Computed values

spinel NiCr<sub>2</sub>O<sub>4</sub> [Fd-3m]
functional: HSE06 hybrid DFT
calculated direct band gap: 3.61 eV
measured: optical gap 1.8 eV (spinel, ceramic, 298 K, UV-Vis absorption)

half-Heusler ZrNiSn
functional: HSEsol
ΔE<sub>f</sub>: -0.85 eV/atom

Pd [Fm-3m]
functional: DFT (PBEsol)
longitudinal wave velocity v<sub>l</sub>: 4.75 km/s
transverse sound velocity: 2.07 km/s
Debye temperature: 283 K
measured: longitudinal speed of sound 4.68 km/s (polycrystal), transverse speed of sound 2.005 km/s (cubic, 0 K), Debye temperature 274 K (compiled low-temperature limit)

CsCl-type YIr
functional: r2SCAN+rVV10, corrected for spin-orbit coupling
ΔE<sub>f</sub>: -0.82 eV/atom
measured: formation enthalpy -132 kJ/mol (powder, direct synthesis calorimetry at 1473 K)

rock-salt EuSe [Fm-3m]
functional: r2SCAN+D3
ν<sub>TO</sub>(Γ): 140 1/cm
measured: zone-centre TO phonon 127 cm⁻¹ (face centered cubic)

tetragonal Tl<sub>2</sub>TeBr<sub>6</sub> [P4/mnc]
functional: DFT (PBEsol)
ΔE<sub>f</sub>: -0.58 eV/atom

orthorhombic Rb<sub>2</sub>AgVS<sub>4</sub> [Fddd]
functional: B3LYP
V/N: 31.3 Å³ per atom
measured: volume 28.16 Å³/atom (diffraction)

cubic Ni<sub>2</sub>TiAl [Fm-3m]
functional: OFR2
unit-cell parameter a: 5.832 Å
measured: a = 5.85 Å (L2_1 (Heusler))

vacancy-ordered double perovskite Cs<sub>2</sub>SnI<sub>6</sub>, after r2SCAN+rVV10 structural relaxation
functional: HSE06 hybrid DFT
calculated E<sub>g</sub>: 0.77 eV

marcasite-type RuSb<sub>2</sub>, at the r²SCAN equilibrium geometry
functional: r2SCAN with spin-orbit coupling
calculated E<sub>g</sub>: 0.17 eV
measured: band gap 0.33 eV (electrical transport)

B1 KF
functional: r2SCANh
remark: without LO-TO splitting
highest Γ-point phonon frequency: 195 1/cm
measured: highest zone-centre phonon 185.8 cm⁻¹

CdSiP<sub>2</sub> chalcopyrite
functional: r2SCAN0
elastic stiffness c33: 117 GPa
elastic stiffness c44: 61.6 GPa
elastic stiffness c66: 57.7 GPa

scheelite-type CaMoO4 [I41/a]
functional: rVV10
calculated direct band gap: 3.22 eV
measured: band gap 4.76 eV (single crystal, optical absorption edge)

rhombohedral LiCa<sub>3</sub>OsO<sub>6</sub> [R-3c]
functional: HSE06+D3
ΔE<sub>f</sub>: -2.45 eV/atom

orthorhombic Ba<sub>2</sub>SiO<sub>4</sub> [Pnma], at the r²SCAN equilibrium geometry
functional: r2SCAN with spin-orbit coupling
calculated E<sub>g</sub>: 5.40 eV

β-K<sub>3</sub>AlF<sub>6</sub>
functional: AM05
unit-cell parameter a: 13.450 Å
cell length c: 8.651 Å

NaCl-type KBr
functional: revPBE+D3
NAC-corrected ω<sub>max</sub> at Γ: 162 1/cm
LO(Γ) frequency: 162 1/cm
measured: zone-centre LO phonon 159 cm⁻¹ (infrared optical spectra)

thenardite-type Cd<sub>2</sub>SiO<sub>4</sub>
functional: r2SCAN+D3
elastic stiffness c33: 296 GPa
elastic stiffness c44: 23.9 GPa
elastic stiffness c66: 43.3 GPa

KVO3 [Pbcm]
functional: HSE06+D3
unit-cell parameter a: 5.129 Å
b: 10.538 Å
cell length c: 5.607 Å
measured: a = 5.176, b = 10.794, c = 5.68 Å (diffraction, on the paper's own axes)

cubic Ba<sub>2</sub>NiWO<sub>6</sub> [Fm-3m]
functional: revTPSS
V/N: 13.1 Å³ per atom
measured: volume 13.11 Å³/atom (diffraction)

orthorhombic Sr<sub>2</sub>Co<sub>2</sub>O<sub>5</sub> [Ima2]
functional: MS2
spin moment of cobalt: 2.58 μB
spin moment of oxygen: 0.25 μB
measured: ordered moment 3.12 μB (for Co, give or take 0.13, the larger of two, on the octahedral site, at 10 K, by neutron diffraction, on a powder)

schafarzikite (FeSb<sub>2</sub>O<sub>4</sub>)
functional: RPBE
remark: the highest polar mode's
ν<sub>TO</sub>(Γ): 640 1/cm

triclinic K<sub>2</sub>Mo<sub>2</sub>O<sub>7</sub> [P-1]
functional: PBE+U
high-frequency dielectric constant: 3.13

B1 CrN
functional: AM05
spin moment of chromium: 1.96 μB
measured: ordered moment 2.4 μB (for Cr, in the orthorhombic phase below the Néel point, by neutron diffraction)

Na2Zn3(SeO3)4 [C2/c], on the r2SCAN structure
functional: r2SCANh
calculated direct band gap: 5.02 eV

cubic BAs [F-43m]
functional: r2SCANh
effective isotropic shear modulus μ: 141 GPa
E (polycrystalline average): 319 GPa
Poisson's ratio (polycrystalline average): 0.133
elastic stiffness c11: 297 GPa
elastic stiffness c12: 68.7 GPa
elastic stiffness c13: 68.7 GPa
measured: shear modulus 128 GPa (zincblende, single crystal, averaged), Young's modulus 388 GPa (cubic, single crystal), Poisson's ratio 0.22 (cubic), C11 285 GPa (cubic, single crystal, 298 K), C12 79.5 GPa (cubic, single crystal, 298 K)

orthorhombic Os<sub>2</sub>Si<sub>3</sub> [Pbcn]
functional: OFR2
V/N: 14.0 Å³ per atom
measured: volume 13.74 Å³/atom (diffraction)

cubic Ni<sub>3</sub>Si [Pm-3m]
functional: HSEsol
V/N: 10.1 Å³ per atom

hexagonal Ti<sub>2</sub>Ga [P6<sub>3</sub>/mmc]
functional: LAK
ΔE<sub>f</sub>: -0.44 eV/atom
measured: formation enthalpy -117 kJ/mol (give or take 0.015, by high-temperature direct synthesis calorimetry)

YInO3 [P63cm]
functional: DFT-LDA
V/N: 13.5 Å³ per atom
measured: volume 13.86 Å³/atom (diffraction)

delafossite CuFeO2 [R-3m]
functional: DFT (PBE)
ΔE<sub>f</sub>: -0.90 eV/atom
measured: formation enthalpy -122.5 kcal/mol, or -1.328 eV/atom (298 K)

ErPt3 [Pm-3m]
functional: DFT (PBE)
V/N: 17.2 Å³ per atom
measured: volume 16.63 Å³/atom (diffraction)